First-principles data

When InZn2 (space group I4/mmm) is calculated with AM05, the density of states within about 0.2 eV of the Fermi energy is 0.278 states/eV per atom.
We ran MACE-MPA-0 (machine-learned potential) on Ta6AlGe (space group Pm-3) and found that its longitudinal acoustic velocity (polycrystalline average) is 4.516 km/s, its v_t (polycrystal) is 2.411 km/s and its θ_D from the mean sound velocity is 312.0 K.
When RuAu3 (space group P-6m2) is calculated with DFT (PBEsol), the bulk modulus B_0 is 196 GPa.
We ran DFT-LDA on GaBP2 (space group R3m) and found that its cell volume per atom is 15.3 Å^3/atom.
When orthorhombic Pd5Tl (space group Cmmm) is calculated with BLYP, the cell volume per atom is 17.7 Å^3/atom.
We ran PET-OMAD-S (machine-learned potential) on monoclinic Hg2Zn2SeS3 (space group C2) and found that its bulk modulus B_0 is 64 GPa.
When trigonal HfHgSe2 (space group P3m1) (at the lattice parameters of HfHgS2) is calculated with DFT (PBEsol), the calculated E_g is 0.00 eV.
We ran WC on trigonal Pd2CuSn2 (space group P-3m1) (at the lattice parameters of Pd2AgSn2) and found that its calculated E_g is 0.00 eV.
When trigonal Zn2LaS3 (space group P-3m1) is calculated with DFT (r2SCAN), the E_f is -1.15 eV/atom.
We ran DFT (r2SCAN) on In2TlAl2Sb5 (space group Imm2) (at 3 GPa) (remark: without LO-TO splitting) and found that its highest Γ-point phonon frequency is 330 cm⁻¹.
As measured, unstrained CdIn2O4 (Fd-3m) has a volume of 13.75 Å³/atom (diffraction). We ran PBE0 on spinel CdIn2O4 (space group Fd-3m) (+1% uniaxial strain along [001]) and found that its cell volume per atom is 13.9 Å^3/atom.
When monoclinic Be2Si2Bi3Sb (space group C2) is calculated with DFT-LDA, the E_f is 0.25 eV/atom.
When orthorhombic SrAgAsO4 (space group Cmcm) is calculated with DFT (r2SCAN), the m_h* (harmonic average over directions) is 1.482 m_0.
We ran DFT (r2SCAN) on hexagonal CdB2 (space group P6/mmm) and found that its density of states within about 0.4 eV of the Fermi energy is 0.219 states/eV per atom.
When tetragonal ScRh2NiB (space group P4/mmm) ((110)-plane biaxial strain: +1.5%) is calculated with MACE-MPA-0 (machine-learned potential), the frequency of the lowest Γ-point optical mode (negative values denote imaginary frequencies) is 81.21 cm⁻¹.
When tetragonal CoNi8 (space group I4/mmm) is calculated with r2SCAN+rVV10, the E_f is -0.01 eV/atom.
When trigonal InAl3As3Sb (space group P3m1) is calculated with BEEF-vdW, the θ_D from the mean sound velocity is 301.9 K.
We ran hybrid DFT (HSE06) on tetragonal CoPt4 (space group I4/mmm) and found that its magnetic moment per atom is 0.81 Bohr magnetons per atom.
We ran DFT (PBEsol) on tetragonal Ta2WMo (space group P4mm) (remark: without LO-TO splitting) and found that its highest Γ-point phonon frequency is 249 cm⁻¹.
When ZnSnTeO6 (space group P312) is calculated with PBEsol+D3(BJ)+U, the average ε_∞ is 4.230, the orientationally averaged refractive index in the long-wavelength limit is 2.057 and the optical anisotropy Δn (n_e − n_o) is -0.130.
Measurements on unstrained PbTe (altaite, Fm-3m) find a density of 8.16 g/cm³ (293 K). When rock-salt PbTe (space group Fm-3m) (under uniaxial strain of +0.75% in the [110] direction) is calculated with DFT (r2SCAN), the mass density is 7.946 g cm⁻³, the mean nearest-neighbor separation is 3.267 Å, the minimum first-shell distance around Te is 3.267 Å, the longest Te bond length in the first coordination shell is 3.273 Å and the avg. transverse strain ε_T is -0.227 %.
When monoclinic BaPbS2 (space group Pm) is calculated with PET-OMAD-S (machine-learned potential) (remark: without LO-TO splitting), the highest Γ-point phonon frequency is 198 cm⁻¹.
We ran SevenNet-l3i5 (machine-learned potential) on CsNa5H4F2 (space group Cmmm) and found that its cell volume per atom is 17.7 Å^3/atom.
In experiments on unstrained PbO2 (P42/mnm), the highest zone-centre phonon is 653 cm⁻¹ (Raman). When pyrite-type PbO2 (space group Pa-3) (+4.5% shear strain between [110] and [001]) is calculated with DFT-LDA (remark: without LO-TO splitting), the highest Γ-point phonon frequency is 575 cm⁻¹.
We ran PET-OMAD-S (machine-learned potential) on tetragonal Sr2CaBN3 (space group P4/mmm) and found that its E_f is -1.07 eV/atom.
When tetragonal YCu4Ga2 (space group I4/mmm) (at the lattice parameters of YCu4Al2) is calculated with DFT-LDA, the density of states within about 0.2 eV of the Fermi energy is 0.347 states/eV per atom.
We ran r2SCAN+D3(BJ) on trigonal Ti6Al2O (space group P-3m1) and found that its calculated E_g is 0.00 eV.
We ran PET-OMat-S (machine-learned potential) on orthorhombic HgSnBiP (space group I2_12_12_1) and found that its cell volume per atom is 32.5 Å^3/atom.
We ran GFN1-xTB (tight binding) on PbGe8Si3 (space group P3m1) (at 4 GPa) (remark: without LO-TO splitting) and found that its highest Γ-point phonon frequency is 409 cm⁻¹.
We ran MACE-MPA-0 (machine-learned potential) on monoclinic SrGeAs2O8 (space group C2/m) and found that its bulk modulus B_0 is 62 GPa.
In experiments on unstrained SrTiO3 (Pm-3m), the volume is 11.91 Å³/atom (diffraction). We ran DFT (PBEsol) on rhombohedral SrTiO3 (space group R-3) ((10-10)-plane biaxial strain: +3%) and found that its cell volume per atom is 13.5 Å^3/atom.
When monoclinic BiNbO4 (space group C2/c) ((001)-plane biaxial strain: +1%) is calculated with hybrid DFT (HSE06), the frequency of the lowest Γ-point optical mode (negative values denote imaginary frequencies) is 53.08 cm⁻¹.